| Compound | Symmetry | Case | Functional | Remark | Result | measured |
|---|---|---|---|---|---|---|
| Al8CdMgSr2 | Immm, #71 | - | BEEF-vdW | - | volume 22.7 A^3/atom | - |
| Sn2Al3RuY3 | P-62m, #189 | - | r2SCAN meta-GGA | - | E_form -0.76 eV/atom | - |
| TiBaLi2O4 | I-42m, #121 | - | GGA-PBEsol | - | stiffness matrix element C13 49.82 GPa; stiffness matrix element C33 120.0 GPa; stiffness matrix element C44 24.38 GPa; VRH Poisson's ratio 0.321; polycrystalline longitudinal sound velocity 5.442 km/s; transverse wave speed cT in a polycrystalline solid 2.793 km/s | - |
| YSi2 | P6/mmm, #191 | under +3.6% shear between [0001] and [1-100] | TPSS | - | N(E) within ~0.2 eV of EF 0.568 states/eV per atom; ⟨vF⟩ 7.166 10⁵ m/s | - |
| Sn2Ge9Pb | P3m1, #156 | - | optB88-vdW | - | N(E) within ~0.4 eV of EF 0.135 states/eV per atom | - |
| AlRbBr5Cl | P1, #1 | - | r2SCAN+D3(BJ)-ATM | doubtful | electron effective mass 1.69 m_e | - |
| V3Mo | Cmcm | - | GGA-PBEsol | - | θD^el 349.7 K | - |
| kesterite SnZnCu2S4 | - | - | vdW-DF-cx | - | volume 20.1 A^3/atom | volume = 20.02 Å³/atom (293 K, diffraction) |
| AlInSc2N4 | R3m, #160 | (0001) in-plane biaxial strain of +1.5% | r2SCAN meta-GGA | - | energy relative to the unstrained structure 7.292 meV atom⁻¹; average in-plane stress (tensile positive) 7.251 GPa | - |
| SiP | P-3m1, #164 | (0001) in-plane biaxial strain of -2% | optB88-vdW | - | volume 20.7 A^3/atom | unstrained SiP (Cmc21): volume = 20.64 Å³/atom (293 K, diffraction) |
| HgLi2SiSe4 | I-4, #82 | - | GGA-PBEsol | - | volume 23.9 A^3/atom | - |
| CsHS | P2_1/m, #11 | - | r2SCAN meta-GGA | - | lowest optical phonon frequency at Γ (imaginary shown as negative) 21.76 cm⁻¹; direction-averaged optical dielectric constant 2.689; static refractive index n(0) averaged over directions 1.640 | - |
| Zn3CdS3Te | Cm, #8 | - | r2SCAN meta-GGA | - | electron effective mass 0.17 m_e | - |
| SnIn2Rh2 | P-3m1, #164 | (0001) in-plane biaxial strain of +3% | mBEEF | - | volume 19.7 A^3/atom | - |
| IrNaK2H6 | Fm-3m, #225 | (110) in-plane biaxial strain of -0.8% | GGA-PBEsol | - | energy relative to the unstrained structure 0.365 meV atom⁻¹; average in-plane stress (tensile positive) -0.581 GPa | - |
| Al4NiCuIr2 | C222, #21 | - | DFT-LDA | - | volume 12.8 A^3/atom | - |
| GaCa3N | Pm-3m, #221 | - | DFT-LDA | - | volume 21.8 A^3/atom | - |
| Zn7MgS4Se4 | P3m1, #156 | - | PET-OMat-S (machine-learned potential) | - | Hill-averaged shear modulus GH 28.21 GPa; isotropic Young's modulus in the Voigt–Reuss–Hill (VRH) scheme 73.15 GPa; stiffness matrix element C11 99.82 GPa; stiffness matrix element C12 43.84 GPa; stiffness matrix element C13 34.02 GPa; stiffness matrix element C33 115.7 GPa | - |
| SnAlLa | P-6m2, #187 | - | GGA-PBEsol | - | E_form -0.63 eV/atom | - |
| Mg3HgS4 | Cmmm | - | AM05 | - | computed lowest direct bandgap 0.448 eV | - |
| Nb2HfSe6 | P-31m, #162 | - | HSE06+D3(BJ) | - | N(E) within ~0.2 eV of EF 0.386 states/eV per atom; Hill-averaged shear modulus GH 41.89 GPa; isotropic Young's modulus in the Voigt–Reuss–Hill (VRH) scheme 99.40 GPa; stiffness matrix element C11 149.6 GPa; stiffness matrix element C12 30.21 GPa; stiffness matrix element C13 15.29 GPa | - |
| Ta2C | P-31m, #162 | - | r2SCAN meta-GGA | - | theoretical density 15.01 g cm⁻³; average distance from each atom to its closest neighbor 2.179 Å; unit-cell edge length a 5.405 Å; unit-cell parameter c 4.905 Å; mean distance d_avg of the 3 nearest atoms from the Ta site 2.182 Å | Ta2C (hexagonal close-packed): density = 15.22 g/cm³ (x-ray) |
| SnGaPdLa | R3m, #160 | - | PET-OMAD-S (machine-learned potential) | - | E_form -0.82 eV/atom | - |
| Al4GaInPd4 | C2/m, #12 | pressurized to 9 GPa | r2SCAN meta-GGA | without LO-TO splitting | maximum zone-center phonon frequency (no LO-TO splitting) 370 cm⁻¹ | - |
| In3NAs2 | P3m1, #156 | (10-10) in-plane biaxial strain of -2% | PET-MAD-S 1.6 (machine-learned potential) | without LO-TO splitting | maximum zone-center phonon frequency (no LO-TO splitting) 525 cm⁻¹ | - |
| Mg5Ni | P4/mmm | - | PBEsol+DMFT | - | largest paramagnetic-state d-shell local moment at long times 0.055 μ_B; instantaneous d-shell moment (maximum over sites) 0.826 μ_B; quasiparticle mass renormalization 1.074 | - |
| BaCrNiAs2 | I-4m2 | +3.6% biaxial strain in the (100) plane | r2SCAN meta-GGA | doubtful; without LO-TO splitting | maximum zone-center phonon frequency (no LO-TO splitting) 272 cm⁻¹ | - |
| VTlBa2O6 | Fm-3m, #225 | - | SevenNet-l3i5 (machine-learned potential) | - | lowest optical phonon frequency at Γ (imaginary shown as negative) -44.73 cm⁻¹ | - |
| Al3B2P3As2 | R3m, #160 | (0001) in-plane biaxial strain of -1.5% | HSEsol | - | lowest optical phonon frequency at Γ (imaginary shown as negative) 64.98 cm⁻¹ | - |
| GaCo2Fe | Fm-3m, #225 | (001) in-plane biaxial strain of +1.6% | HSE03 | - | computed E_gap 0.00 eV | unstrained GaCo2Fe (Fm-3m): band gap = 0 eV (metallic, no gap) |
| MgZnSe2 | P-4m2 | at 2 GPa | r2SCAN meta-GGA | - | volume 23.7 A^3/atom | - |
| In2Pt2CdMg | P-4m2, #115 | (001) in-plane biaxial strain of +2% | r2SCAN meta-GGA | doubtful | energy relative to the unstrained structure 6.237 meV atom⁻¹ | - |